Formula	Symmetry	Case	Theory	Remark	Result	measured
Sn3V2S10	#12	-	r2SCAN+D3(BJ)	-	D_calc 4.065 g/cm³; average nearest-neighbour interatomic distance 2.418 Å; unit-cell edge length a 13.20 Å; lattice parameter b 3.491 Å; c lattice constant 13.82 Å; β (conventional cell) 93.58 degrees	-
Zn2SnCdTe4	#82	-	DFT-HSE06	-	unit-cell edge length a 6.579 Å; c lattice constant 12.70 Å; D_calc 5.269 g/cm³; average nearest-neighbour interatomic distance 2.747 Å; min. Cd–1NN distance 2.870 Å; maximum first-shell Cd–neighbour separation r_max 2.870 Å	-
Ir2RuTiSi5	#156	-	MS2	doubtful: it includes the strain energy of another functional's geometry	formation enthalpy -0.36 eV atom⁻¹	-
AuNi4Ti	#216	under 10 GPa	DFT (LDA)	-	D(E) averaged from about 0.2 eV below to about 0.2 eV above E_F 0.622 states/eV per atom	-
Al7Co2Cu2	#12	-	MACE-MPA-0 (machine-learned potential)	-	cell volume per atom 13.5 Å^3/atom	-
uranium digermanide (UGe2)	#65	+1.5% isotropic strain within the (100) plane	DFT-PBEsol	-	magnetic moment 0.57 Bohr magnetons per atom	unstrained UGe2 (orthorhombic, ferromagnetic, Cmmm): saturation moment per atom 0.4667 μB
GaInSb2	#115	-	DFT-r2SCAN	-	formation enthalpy 0.05 eV atom⁻¹	-
Nb2Rb3S11	#15	-	DFT (LDA)	-	calculated direct band gap 1.337 eV	-
Pb4Sr2I11Br	#6	-	DFT-HSE06	-	calculated energy gap 3.01 eV	-
C4O6	P21/c	-	MGGAC	-	calculated energy gap 4.35 eV	-
BiScS2	#15	-	DFT-r2SCAN	-	cell volume per atom 24.8 Å^3/atom	-
Al4ScN5	#71	-3.6% biaxial strain parallel to (001), zero out-of-plane strain	LAK	-	calculated direct band gap 2.333 eV	Al0.8Sc0.2N (alloy, P63mc): band gap 5.0 eV (film, absorption edge from spectroscopic ellipsometry)
CuAg9	#12	-1% axial strain in the [001] direction	PET-OMat-S (machine-learned potential)	-	ΔE vs. the undeformed cell 0.274 meV/atom; uniaxial stress (tension positive) -0.495 GPa	-
FeMgIn3	Pm-3m	-	DFT-HSE06	not the ground state; doubtful	D(E) averaged from about 0.2 eV below to about 0.2 eV above E_F 0.389 states/eV per atom	-
Cd4Sr3Si2	#12	-	DFT-PBEsol	-	cell volume per atom 26.4 Å^3/atom	-
C3H6N8O	P21/c	-	HSE06+D3(BJ)	-	calculated energy gap 4.41 eV	-
RhThAs	#216	-	DFT-r2SCAN	-	formation enthalpy -1.20 eV atom⁻¹	-
Ga4SiC4	#186	-	DFT-PBEsol	-	Hill-averaged shear modulus G_H 115.6 GPa; Young's modulus E in the Hill approximation 279.0 GPa; single-crystal elastic constant C11 358.4 GPa; single-crystal elastic constant C12 111.0 GPa; single-crystal elastic constant C13 53.69 GPa	-
Ru3Ti2Zr2N7	#160	-1.5% isotropic strain within the (0001) plane	PET-MAD-S 1.6 (machine-learned potential)	-	ΔE vs. the undeformed cell 7.418 meV/atom; mean in-plane normal stress in the tension-positive convention -7.860 GPa	-
BiIn2CuSe2	#119	-	DFT-r2SCAN	-	unit-cell edge length a 4.396 Å; c lattice constant 17.92 Å; D_calc 6.331 g/cm³; average nearest-neighbour interatomic distance 2.604 Å	-
Zr4Sr3BaO12	#111	-0.5% isotropic strain within the (001) plane	DFT-PBEsol	-	ΔE vs. the undeformed cell 0.678 meV/atom; mean in-plane normal stress in the tension-positive convention -1.462 GPa	-
Ga3Np	#123	-	DFT-HSE06	not the ground state	D(E) averaged from about 0.4 eV below to about 0.4 eV above E_F 0.623 states/eV per atom; max. atomic spin moment m_s 3.341 μ_B	Ga3Np (Pm-3m): ordered moment 1.56 μB (polycrystal, for Np, 237Np Mössbauer hyperfine field)
copper germanium telluride (Cu2GeTe3)	#8	Cm ordered phase	DFT-r2SCAN	-	cell volume per atom 27.0 Å^3/atom	-
C6H4F8N2O6	#2	-0.5% axial strain in the [100] direction	rVV10	doubtful	conduction-band effective mass 8.02 m0	-